First-principles data

orthorhombic ordered In0.25Ga0.5Al0.25Sb (Aem2, #39); DFT (PBEsol); volume 30 Å³ per atom
rhombohedral ordered TiCo2Sn0.75Si0.25 (R-3m, #166); DFT (PBEsol); volume 13 Å³ per atom
monoclinic GaAl3BP5 (Cm, #8), +2% uniaxial strain along [001]; r2SCAN meta-GGA; volume 19 Å³ per atom
orthorhombic GaAg2SbSe4 (Cmme, #67); DFT (PBEsol); volume 21 Å³ per atom
A-La2O3; r2SCAN meta-GGA; volume 16 Å³ per atom [observed: La2O3 (Ia-3): volume 18.62 Å³/atom (diffraction)]
MgCu2SiSSe3 (Cm), Cm order with 67% unlike pairs; r2SCAN meta-GGA; volume 21 Å³ per atom
rhombohedral ZnSnGe2O6 (R3, #146); rev-vdW-DF2; volume 14 Å³ per atom
monoclinic C4H3BrN2 (P2_1/c, #14), at 6 GPa; r²SCAN+D3(BJ); volume 10 Å³ per atom [observed: C4H3BrN2 (P21/c) at ambient pressure: volume 12.61 Å³/atom (193 K, diffraction)]
V3Al (Pm-3n); DFT (PBEsol); volume 13 Å³ per atom
orthorhombic AlAgS2 (Amm2, #38); r2SCAN meta-GGA; volume 21 Å³ per atom [observed: AlAgS2 (P3m1): volume 18.14 Å³/atom (diffraction)]
orthorhombic SnTi3 (Pmmn, #59), -1% uniaxial strain along [001]; DFT (PBEsol); volume 17 Å³ per atom
trigonal CdCuNaS2 (P3m1, #156), at 1.5 GPa; r2SCAN meta-GGA; volume 19 Å³ per atom